DFT results

Calculations on neutral interstitial B in Co1 In1 Ni1 Sb1 (Pmma) (32-atom supercell) with DFT (PBEsol) yield a maximum host-atom displacement Δr_max of 0.560 Å. Calculations on Mn substituting for Ni in TaNbNi (Fmmm) (1 in 12) with DFT (PBEsol) yield an electronic density of states near the Fermi level (within about 0.4 eV) of 0.992 states/eV per atom. Calculations on Ge1 Ni1 Pd1 (P4/nmm) with HSE03 yield an electronic density of states near the Fermi level (within about 0.4 eV) of 0.157 states/eV per atom. Calculations on a C-on-N substitution (site 1 of 5) in Hf3 N4 Ti1 (C2/m) (1/24 substitution) with hybrid DFT (HSE06) yield an electronic density of states near the Fermi level (within about 0.4 eV) of 0.290 states/eV per atom. With hybrid DFT (HSE06), we obtain for the (010) surface of ScWO4 (Cmmm) (13.9 Å film) (remark: doubtful: it includes the strain energy of another functional's geometry) a surface energy of 0.75 J/m^2. Calculations on the neutral Si vacancy (5-fold site) in Al1 Ca2 Rh4 Si3 (P-4m2) (relative to the pure elements, supercell of 40 atoms) with SCAN (remark: doubtful: it includes the strain energy of another functional's geometry) yield a defect formation enthalpy ΔHf of 3.44 eV. Calculations on a neutral Ge vacancy (site 2 of 3) in SnGe3SeTe3 (R3m) (32-atom cell, from the pure elements) with hybrid DFT (HSE06) (remark: doubtful: it includes the strain energy of another functional's geometry) yield a defect formation enthalpy ΔHf of 0.15 eV. Calculations on Au3 In2 Pd1 (C2/m) with rev-vdW-DF2 yield an electronic density of states near the Fermi level (within about 0.4 eV) of 0.320 states/eV per atom. Calculations on the (100) surface plane of Ca1 Sc1 Se2 (P4/nmm) (7.9 Å slab) with DFT (r2SCAN) yield an electron work function of 2.71 eV. With DFT (PBEsol), we obtain for Al5 As1 Ga1 N2 P3 (Cm) a Ga6N2P3As–Al6N2P3As mixing energy (Cm endmembers as reference) of 16.91 meV per atom. With DFT (r2SCAN), we obtain for Pt3 V2 (I4/mmm) a lattice constant a of 2.708 Å and a unit cell dimension c of 19.44 Å. Calculations on the (0001) surface plane of Al3 Rh1 (P63/mmc) (15.5 Å slab) with r²SCAN+rVV10 yield an electronic density of states near the Fermi level (within about 0.2 eV) of 0.445 states/eV per atom. With WC, we obtain for the (110) surface of CoCu3Al4 (P4/mmm) (4.1 Å film) (remark: doubtful: it includes the strain energy of another functional's geometry) a surface energy of 1.61 J/m^2. With hybrid DFT (HSE06), we obtain for a neutral Si self-interstitial in La2 Rh1 Si3 (P6/mmm) (relative to the pure elements, supercell of 24 atoms) (remark: doubtful: it includes the strain energy of another functional's geometry) a defect formation enthalpy ΔHf of 1.56 eV. With DFT (PBEsol), we obtain for a slab cut parallel to the (110) plane of Cr1 Ga1 Ir1 Ru1 (approximately 10 Å thick, with Mo on the outermost Cr sites) a magnetization M of 0.32 μB per atom. Calculations on C2 Hf1 N3 Ti4 (I4mm) with SevenNet-l3i5 (machine-learned potential) yield a minimum optical phonon frequency ω_min at the Γ point (imaginary modes negative) of 110.2 cm^-1. Calculations on a Re-on-W substitution (next to 1 S and 5 Se) in S3 Se5 Ta1 W3 (P1) (1/6 substitution) with r²SCAN+rVV10 yield an energy of substitution of 0.91 eV. Calculations on the (100) surface plane of Eu1 K1 O3 Pd1 (C2/m) (12.6 Å slab) with HISS yield an E_vac − E_CBM of 1.47 eV. Calculations on a Tl-on-Al substitution in Al1 Au1 (Pnma) (Tl doping level: 25%) with HSEsol yield an electronic density of states near the Fermi level (within about 0.4 eV) of 0.208 states/eV per atom. With v2-sregTM, we obtain for the (10-11) surface plane of Co2 Sb3 (R-3c) (5.2 Å slab) an electronic density of states near the Fermi level (within about 0.2 eV) of 1.066 states/eV per atom. With DD-PBE0, we obtain for an Y-on-Sc substitution (site 2 of 3) in N8 Sc6 Sn1 Zn1 (P-42m) (1/12 substitution) a calculated maximum bandgap in the neighbourhood of the Fermi energy of 2.554 eV and a calculated energy of the lowest unoccupied state relative to the highest occupied state of 2.554 eV. With r²SCAN+D3(BJ), we obtain for C2 N2 S4 Sc5 Y3 (Cm) an average volume per atom of 15.9 Å³ per atom. Calculations on the (010) surface plane of Ba2 Ca1 O6 W1 (C2/m) (5.9 Å slab) with DFT (r2SCAN) yield a calculated lowest direct band-gap energy E_dir of 3.142 eV. As measured, bulk Ba2 Ca1 O6 W1 (I4/m) has a band gap of 3.6 eV (powder, diffuse reflectance). With DFT (PBEsol), we obtain for a Mg-on-In substitution in Ag1 In3 Ir1 Pd1 Y3 (P3) (1/9 substitution) an energy of substitution of 0.48 eV.